DFT results

The (101) surface plane of YbCuSb2 in P4/nmm, no. 129 (11.7 Å film) was studied in r2SCAN+D4, where its work function equals 4.3 eV.
Ba2BiI in R-3m, no. 166 was studied in WC (remark: doubtful: it includes the strain energy of another functional's geometry), where its formation energy equals -1.4 eV/atom.
Within PBEsol+D3(BJ), SnSi5N8 in Pm, no. 6 is found to have a calculated band gap of 2.9 eV.
In8P3Sb5 in Cm, no. 8 was studied in DFT-PBEsol, where its volume equals 31 Å³/atom.
A neutral H interstitial in TiSn2PtS8 in P2/m (24-atom cell, from the pure elements) was studied in MS-B86bl (remark: doubtful: it includes the strain energy of another functional's geometry), where its formation energy equals 0.4 eV.
Arsenic incorporated on the nickel sublattice (site 2 of 3) in Ba6Ni5O15 in R32, no. 155 (1 in 5) was studied in DFT-PBEsol, where its net spin moment of the cell equals 3 μB and its largest spin moment on one atom equals 1.456 μB.
Within DFT-HSE06, CrIrAl2 in Fm-3m is found to have a magnetic moment of 0.8 μB/atom.
Within HSE12, a neutral Al vacancy (6-fold site) in SrLa2Ag2Al7 in C2/m (36-atom cell) is found to have a density of states within about 0.4 eV of the Fermi level of 0.361 states/eV per atom.
Within HISS, a neutral indium antisite on the selenium site in In3SbSe2 in I4/mmm, no. 139 (30-atom cell) is found to have a density of states within about 0.4 eV of the Fermi level of 0.224 states/eV per atom.
The (0001) surface of IrCo2Al4 in R-3m (19.4 Å film) was studied in vdW-DF, where its density of states within about 0.2 eV of the Fermi level equals 0.635 states/eV per atom.
Within HISS+SOC, TiW2NbO8 in Cmmm, no. 65 is found to have a density of states within about 0.4 eV of the Fermi level of 0.197 states/eV per atom.
The (10-11) surface plane of SrOs2O6 in P-31m, no. 162 (6.8 Å film) was studied in DFT-HSE06 (remark: doubtful: it includes the strain energy of another functional's geometry), where its surface energy equals 0.4 J/m2.
The (10-11) surface plane of La2Pd6Sn in P-3m1, no. 164 (7.7 Å film) was studied in r2SCAN+SOC, where its density of states within about 0.2 eV of the Fermi level equals 0.434 states/eV per atom.
The (10-11) surface of Co3Al4 in R-3m (3.4 Å film) was studied in PET-OMat-S (machine-learned potential), where its surface energy equals 2.0 J/m2.
Within DFT-r2SCAN, Al8AsP3Sb4 in R-3m, no. 166 is found to have a volume of 20 Å³/atom.
The (001) surface plane of Sr2Au in Pnnm, no. 58 (9.0 Å film) was studied in DFT-r2SCAN, where its calculated band gap equals 0.0 eV.
Within DFT-r2SCAN, hafnium incorporated on the niobium sublattice in KSrNb2O6F in Immm, no. 71 (1 in 8) (remark: doubtful: the moment doesn't fit the electron count, so bands are partly filled on this k-mesh) is found to have a net spin moment of the cell of 0.551 μB and a largest spin moment on one atom of 0.251 μB.
A neutral scandium antisite on the chromium site in ScWCr4 in F-43m, no. 216 (24-atom cell) was studied in DFT-r2SCAN, where its density of states within about 0.4 eV of the Fermi level equals 0.570 states/eV per atom.
A neutral missing cobalt atom (site 5 of 5) in TiTaRuCo5 in Pmm2, no. 25 (32-atom cell) was studied in DFT-PBEsol, where its density of states within about 0.4 eV of the Fermi level equals 1.257 states/eV per atom, its spin polarisation near the Fermi level equals -6.72 %, its net spin moment of the cell equals 2.808 μB and its largest spin moment on one atom equals 0.512 μB.
Within DFT-r2SCAN, the (010) surface plane of CuFe2S3 in Pnma, no. 62 (14.4 Å film) is found to have a mean distance to the nearest neighbour of 2.145 Å, a distance between the film's outermost nuclei of 13.86 Å and a shortest distance between two atoms of 2.112 Å.
The (11-20) surface plane of NiAgBi2 in P-3m1, no. 164 (12.9 Å film) was studied in DFT-HSE06, where its calculated band gap equals 0.0 eV.
Within DFT-r2SCAN, the (101) surface plane of Mg2Au3Bi in P4/mmm, no. 123 (6.3 Å film) is found to have a work function of 3.7 eV.
Within DFT-PBEsol, BaSnF6 in Fm-3m, no. 225 is found to have a volume of 24 Å³/atom.
Within DFT-PBEsol, Ba2Zn6In in P-3m1, no. 164 is found to have a calculated band gap of 0.0 eV.
Within DFT-PBEsol, the (001) surface plane of Ti5NbCo6 in Immm, no. 71 (11.7 Å film) is found to have a work function of 4.3 eV.
Ir2Si in Pnma, no. 62 was studied in vdW-DF3-opt2, where its density of states within about 0.4 eV of the Fermi level equals 0.493 states/eV per atom.
The (110) surface plane of MgTaRh2 in P4/mmm, no. 123 (8.6 Å film) was studied in DFT-PBEsol, where its density of states within about 0.2 eV of the Fermi level equals 0.605 states/eV per atom.
Within DFT-HSE06, PtPd14Bi in Amm2, no. 38 is found to have a density of states within about 0.4 eV of the Fermi level of 1.101 states/eV per atom.
Pt2Ni3Sn4 in P3m1, no. 156 was studied in optB86b-vdW, where its density of states within about 0.4 eV of the Fermi level equals 0.450 states/eV per atom.
Within DFT-r2SCAN, sodium incorporated on the hafnium sublattice in HfTiAl2 in P4/mmm, no. 123 (1 in 8) is found to have a substitution energy of 2.1 eV.
Experiment gives undoped Zn3WN4 (Pmn21) a band gap of 4.0 eV (powder, diffuse reflectance). Within DFT-HSE06, V substituting for W in Zn3WN4 in Pmn21 (1 in 4) is found to have a calculated widest gap near the Fermi level of 3.550 eV and a calculated gap between filled and empty levels of 0.000 eV.
Within TM, the (11-20) surface of K2PbSnAs2 in P3m1 (6.3 Å film) is found to have an ionization potential of 3.4 eV.